Simulation summary

crystal	symmetry	case	theory	remark	result	lab value
Lu3GeSe2	Immm	on the lattice of Sc3GeSe2	PBEsol	-	DOS near E_F (about ±0.2 eV) 0.244 states/eV per atom	-
Al2Ti	No. 65	biaxially strained by -2% in the (100) plane	MS-B86bl	-	DOS near E_F (about ±0.2 eV) 0.434 states/eV per atom; strain-induced change in total energy 10.18 meV atom⁻¹; average of the two in-plane principal stresses (tension taken as positive) -5.050 GPa	-
AuSb	No. 139	-	r2SCAN	doubtful	ρ_0λ along c 19.83 10⁻¹⁶ Ω m²	-
CdHfNa2Se2Te2	No. 42	-	MACE-MPA-0 (machine-learned potential)	-	mean atomic volume 35.6 Å³ per atom	-
L12 Pt3Pb	Pm-3m	-	LDA	-	DOS near E_F (about ±0.2 eV) 0.294 states/eV per atom; average Fermi velocity 3.044 10⁵ m/s	-
Pt2S4Te2Zr	No. 156	with the lattice vectors of Hf2ZrS4Te2	r2SCAN+rVV10	-	DOS near E_F (about ±0.2 eV) 0.156 states/eV per atom	-
CoRu3	No. 123	-	HSE06	-	mean atomic volume 12.5 Å³ per atom	-
La3YO8	Cm	-	r2SCAN	-	hole effective mass (harmonic mean over directions) 2.371 m_0	-
Au2Ba2Sn	No. 71	biaxially strained by +3% in the (100) plane	r2SCAN	without LO-TO splitting	highest optical phonon frequency at Γ 94 cm⁻¹	-
Pb6S3Se2Te	No. 156	-	PBEsol	doubtful	ε_∞ (isotropic average) 11.81; zero-frequency electronic refractive index (directional average) 3.436	-
V2Pd8NiRu	C2/m	+1.6% uniaxial strain along [010]	WC	-	DOS near E_F (about ±0.4 eV) 1.129 states/eV per atom	-
B1 PbSe	-	biaxially strained by -0.5% in the (110) plane	r2SCAN+rVV10	-	mean atomic volume 28.8 Å³ per atom	unstrained PbSe (Fm-3m): volume 28.45 Å³/atom (120 K, diffraction)
Cu3GaHf2	No. 166	-	r2SCAN	-	magnetization M 0.34 μ_B/atom	-
rhombohedral KNbO3	-	biaxially strained by +2% in the (0001) plane	PBEsol	-	mean atomic volume 13.2 Å³ per atom	unstrained KNbO3 (P4mm): volume 12.98 Å³/atom (diffraction)
Al2NOSc4Zr2	No. 139	with the lattice vectors of Sc4Zr2In2ON	r2SCAN	without LO-TO splitting	highest optical phonon frequency at Γ 515 cm⁻¹	-
AuSn	No. 191	-	LDA	-	DOS near E_F (about ±0.2 eV) 0.496 states/eV per atom	-
Al3NP2	No. 115	+3% strain along [001], no Poisson relaxation	r2SCANh	-	calculated bandgap energy 1.11 eV	-
Mg2O7SrZr2	No. 44	-	MACE-MPA-0 (machine-learned potential)	-	modulus of rigidity (Hill average) 60.64 GPa; Hill-averaged Young's modulus 155.3 GPa; Poisson's ratio from the Hill-averaged bulk and shear moduli 0.281; longitudinal sound velocity v_l (polycrystalline) 6.685 km/s; polycrystalline transverse sound velocity 3.692 km/s; elastic Debye temperature θ_D 515.7 K	-
Ba3SSe2	No. 15	-	PBEsol	-	lowest optical phonon frequency at Γ (imaginary shown as negative) 65.06 cm⁻¹; ε_∞ (isotropic average) 5.334; κ_l,avg (300 K) 3.905 W m-1 K-1; mean phonon thermal conductivity κ_ph at 300 K, excluding phonon-isotope scattering 3.935 W m-1 K-1; zero-frequency electronic refractive index (directional average) 2.310	-
AgGa4LaMg	No. 123	-	HSE06	-	calculated bandgap energy 0.00 eV	-
rock-salt InP	Fm-3m	-	TM	-	mean atomic volume 20.3 Å³ per atom	InP (F-43m): volume 25.27 Å³/atom (diffraction)
MnS2	No. 164	-	BEEF-vdW	-	heat of formation -0.63 eV atom⁻¹	MnS2 (hauerite, Pa-3): formation enthalpy -223.8 kJ/mol (298 K)
S2Zr	No. 186	under uniaxial strain of +3.6% in the [0001] direction	r2SCAN+D3(BJ)	-	mean atomic volume 23.7 Å³ per atom	-
BrNa2O6Sc	No. 148	-	MACE-MPA-0 (machine-learned potential)	-	heat of formation -1.38 eV atom⁻¹	-
AlSr2Zn2	No. 71	-	r2SCAN	-	DOS near E_F (about ±0.2 eV) 0.550 states/eV per atom; isotropically averaged Drude plasma energy 4.313 eV; directionally averaged resistivity–mean free path product 16.66 10⁻¹⁶ Ω m²	-
AuZn2Zr	No. 225	-	WC	-	heat of formation -0.34 eV atom⁻¹	-
Al2B5N6P	No. 160	-	PBEsol	-	lowest optical phonon frequency at Γ (imaginary shown as negative) 106.2 cm⁻¹	-
FHg	No. 139	-	rVV10	without LO-TO splitting	highest optical phonon frequency at Γ 314 cm⁻¹	-
Al3CuNiPtZr3	No. 174	-	HSEsol+SOC	-	calculated bandgap energy 0.00 eV	-
CaLaCuGa	F-43m	-	PBEsol	-	bulk modulus K 53 GPa	-
GaMgSiY3	No. 139	-	r2SCAN	-	crystallographic density D_x 4.530 g/cc; average nearest-neighbor distance 3.089 angstrom; a 5.111 angstrom; unit-cell parameter c 21.83 angstrom; Ga–neighbour distance averaged over the 8 closest atoms 3.096 angstrom; Si–neighbour distance averaged over the 8 closest atoms 3.096 angstrom	-
AsB2Ga2N2Sb	No. 8	-	PBEsol	-	mean atomic volume 13.8 Å³ per atom	-